DFT results

Compound & Space group & observed & Theory & Volume [Å^3/atom] \\
\hline
lithium magnesium zirconium oxide (Li2MgZrO4) & Imm2 & - & r2SCAN meta-GGA & 10 \\
strontium scandium arsenide (SrScAs) & I4/mmm & - & r²SCAN+rVV10 & 26 \\
FeSi-type SbZr & - & - & r²SCAN+rVV10 & 23 \\
cadmium aluminum tin antimonide (CdAl2SnSb4) & I-42m & - & r²SCAN+rVV10 & 32 \\
Ga3InS3Se & P3m1 & - & vdW-DF-cx & 23 \\
barium cadmium tungsten oxide (Ba2CdWO6) & P-3m1 & - & HSE06 hybrid DFT & 17 \\
K2PdSSe & C2/m & - & r²SCAN+rVV10 & 25 \\
Li-Mg-Bi compound LiMg2Bi & Fm-3m & - & r2SCAN meta-GGA & 24 \\
Rh-Au-Bi compound RhAuBi2 & P-3m1 & - & r2SCAN meta-GGA & 23 \\
LiWIr2 & R3m & - & r2SCAN meta-GGA & 14 \\
lithium nickel iridium hydride (LiNiIrH7) & R3m & - & DFT (PBEsol) & 7 \\
Sb2Te3 & P-3m1 & Sb2Te3 (R-3m): volume 31.24 Å³/atom (diffraction) & r2SCAN meta-GGA & 35 \\
lutetium aluminum silicide (LuAl2Si2) & P-3m1 & - & r2SCAN meta-GGA & 19 \\
Cu2SSiTe2 & Cc & - & r²SCAN+rVV10 & 22 \\
RbVMoO6 & Cc & - & r2SCAN meta-GGA & 15 \\
RuSn2 & Fm-3m & RuSn2 (I4/mcm): volume 19.37 Å³/atom (diffraction) & DFT (PBE) & 22 \\
ZnSeO4 & Cmcm & - & r2SCAN meta-GGA & 12 \\
Bi3Cl5Te2 & P3 & - & r²SCAN+rVV10 & 34 \\
lead niobium sulfide (PbNb3S6) & P63/mcm & - & r2SCAN meta-GGA & 22 \\
Li3PS4 & Pnma & - & r2SCAN meta-GGA & 20 \\
RbB2F7 & C2 & - & r²SCAN+rVV10 & 15 \\
L1₂-ordered AgPt3 & - & volume 14.83 Å³/atom (diffraction) & r2SCAN meta-GGA & 16 \\
BaClKS & R3m & - & vdW-DF-cx & 32 \\
AlBrCl3Na & Cm & - & r²SCAN+rVV10 & 27 \\